First-principles data

orthorhombic C2N2Te2 [#19], P = 2 GPa by rev-vdW-DF2 (remark: doubtful: two programs disagree under rev-vdW-DF2) → harmonic mean of the directional hole effective masses 2.164 mₑ
tetragonal Bi4Ge3O12 [#139], [110] axis strained by +4.5%, remaining dimensions unchanged by rev-vdW-DF2 → median energy of optical excitations 5.848 eV, elastic strain energy 19.22 meV atom⁻¹, σ (uniaxial, tension positive) 11.12 GPa
orthorhombic CsGeI2Br [#47] by PBEsol+D3(BJ) → ΔEf -1.26 eV per atom
orthorhombic MgAl2Se4 [#46], ordered C2 structure by B1WC (remark: doubtful: it includes the strain energy of another functional's geometry) → energy difference ΔE with respect to the P-42m ordered configuration 30.02 meV atom⁻¹
HfV3CN2 [Imm2] by PET-OMAD-S (machine-learned potential) → cell volume per atom 10.5 Å³/atom
orthorhombic TlNbF8 [#38] by rSCAN (remark: doubtful) → harmonic mean of the directional hole effective masses 0.918 mₑ
rhombohedral HgCd3Se2Te2 [#160] by MACE-MPA-0 (machine-learned potential) → shear modulus (VRH average) 13.16 GPa, aggregate Young's modulus Y (VRH) 35.23 GPa, elastic constant C11 58.60 GPa, elastic constant C12 27.24 GPa, elastic constant C13 22.88 GPa, elastic constant C33 63.92 GPa
famatinite-type Cu3SbSe4 by r²SCAN → cell volume per atom 22.6 Å³/atom [measured: volume 22.59 Å³/atom (diffraction)]
monoclinic ScBi2AlGaN5 [#8] by r²SCAN → cell volume per atom 14.8 Å³/atom
HfAgZn6 [P4/mmm] by r²SCAN → cell volume per atom 15.4 Å³/atom
YAuOSe [Cmme] by HSE → cell volume per atom 18.8 Å³/atom
La2Ni3MnPb4 [P-4m2] by HSE (remark: not the ground state) → cell volume per atom 22.5 Å³/atom
tetragonal Ca3AsBrCl2 [#123] by HSE → elastic constant C33 93.20 GPa, elastic constant C44 20.53 GPa, Poisson's ratio (Voigt–Reuss–Hill average) 0.225, polycrystalline P-wave velocity 5.024 km/s, vt (polycrystal) 2.994 km/s, Debye temperature (elastic) 323.8 K
cubic perovskite SrNbO3 [Pm-3m] by MACE-MPA-0 (machine-learned potential) → cell volume per atom 13.6 Å³/atom [measured: SrNbO3 (Pnma): volume 13.07 Å³/atom (diffraction)]
tetragonal Ag3Hg2In3Se8 [#81] by HSE → calculated band gap Eg 0.63 eV
MnFePdNi [P2/m] by TM (remark: not the ground state) → density of states within about 0.2 eV of the Fermi energy 0.735 states/eV per atom, mean Fermi velocity ⟨vF⟩ 3.541 10⁵ m/s, spin polarization around the Fermi energy -54.12 %, maximum local spin moment 3.471 μ_B
Cu3AuAg2Zn8 [Pm], at 5 GPa by GGA-PBEsol (remark: doubtful: the cells may differ in a second way, such as a distortion that only some of them made, so their differences needn't come from the stated change) → density of states within about 0.4 eV of the Fermi energy 0.269 states/eV per atom
hexagonal Cs4RbKSb2 [#189] by PET-OMat-S (machine-learned potential) → cell volume per atom 54.0 Å³/atom
trigonal SnC [#156] by WC → density of states within about 0.2 eV of the Fermi energy 0.218 states/eV per atom
monoclinic CuPdCo2O4 [#10] by TM → density of states within about 0.2 eV of the Fermi energy 0.261 states/eV per atom
trigonal CuPdAu7 [#163] by PET-OMAD-S (machine-learned potential) → bulk modulus 166 GPa
monoclinic C3H6MoN2O6 [#11] by rVV10 → cell volume per atom 10.6 Å³/atom [measured: volume 10.82 Å³/atom (173 K, diffraction)]
orthorhombic Ti3SnN [#63] by HISS → calculated band gap Eg 0.00 eV
monoclinic Ga2AlP3 [#8], Cm configuration, 50% heteroatomic pairs by r²SCAN → calculated density 3.531 g/cm³, mean nearest-neighbour distance 2.360 Å, length of lattice vector a 14.32 Å, unit-cell parameter b 3.849 Å, c-axis length 9.198 Å, conventional unit cell angle β 105.9 deg
tetragonal K2AlH5 [#123] by PET-OMat-S (machine-learned potential) → softest optical mode frequency at q = 0 (negative if unstable) 93.13 cm⁻¹
orthorhombic WRh [#38] by vdW-DF3-opt2 → density of states within about 0.4 eV of the Fermi energy 0.856 states/eV per atom
cyclododecasulfur (S), P = 6 GPa by PET-OMat-S+D3(BJ) (machine-learned potential) → cell volume per atom 19.4 Å³/atom [measured: S (Pnnm) at ambient pressure: volume 26.05 Å³/atom (diffraction)]
triclinic Sr3LaTa2Fe2O12 [#1], alternating spin-up and spin-down (001) planes by HSE → density of states within about 0.4 eV of the Fermi energy 0.112 states/eV per atom, maximum local spin moment 3.939 μ_B
tetragonal BaMg2AgSi [#107] by DFT-LDA → density of states within about 0.2 eV of the Fermi energy 0.428 states/eV per atom
hexagonal PtZn2Ge [#194], +3% equibiaxial strain in (0001) by GGA-PBEsol → cell volume per atom 16.5 Å³/atom
orthorhombic CdGa3 [#65] by BEEF-vdW (remark: doubtful) → mean Fermi velocity ⟨vF⟩ 11.08 10⁵ m/s
monoclinic TiW5 [#12] by PET-OMAD-S (machine-learned potential) → ΔEf -0.07 eV per atom